crystal & space group & case & method & result & measured \\
\hline
Cs$_2$CdGe$_3$Se$_8$ & P2$_1$2$_1$2$_1$ & - & HSEsol & formation energy from the elements -0.73 eV per atom & - \\
HT-LiCoO2 & - & lattice parameters and atomic positions from r2SCAN+U & r2SCAN0 & calculated direct band gap 5.75 eV & - \\
cotunnite (PbCl$_2$) & - & - & SCAN & calculated direct band gap 4.30 eV & band gap = 4.86 eV (probably a direct gap, at an unstated temperature, from optical spectra, on microcrystals embedded in NaCl) \\
Heusler Cu$_2$MnIn & - & - & HSE06 & formation energy from the elements -0.12 eV per atom & - \\
K2CrO4 & Pnma & - & r2SCANh & high-frequency dielectric constant ε$_∞$ 2.64 & - \\
3R-ZrCl$_2$ & - & - & r2SCAN0 & length of lattice vector a 3.385 Å; c 20.267 Å & a = 3.382, c = 19.378 Å (3-layer polytype, single crystal, single-crystal X-ray diffraction) \\
KSb & P2$_1$/c & - & SCAN & volume 38.1 Å^3/atom & volume = 37.95 Å³/atom (diffraction) \\
CrB-type ScSi & Cmcm & - & vdW-DF2 & volume 18.9 Å^3/atom & - \\
Cu2CdSiS4 & Pmn21 & - & PBE+D3 & formation energy from the elements -0.53 eV per atom & - \\
theta-Fe4Al13 & C2/m & - & PBEsol & length of lattice vector a 15.312 Å; lattice parameter b 7.960 Å; c 12.330 Å; β angle 107.67 deg & a = 15.495, b = 8.084, c = 12.491 Å (monoclinic, powder XRD, on the paper's own axes) \\
iridarsenite (IrAs$_2$) & - & - & rVV10 & length of lattice vector a 6.208 Å; lattice parameter b 6.218 Å; c 6.312 Å; β angle 112.89 deg & a = 6.055, b = 6.072, c = 6.159 Å (powder, on the paper's own axes) \\
B4C & Cm & on the r2SCAN structure & r2SCAN0 & calculated E$_{gap}$ 4.68 eV & B4C (R-3m): band gap = 2.09 eV (optical measurements) \\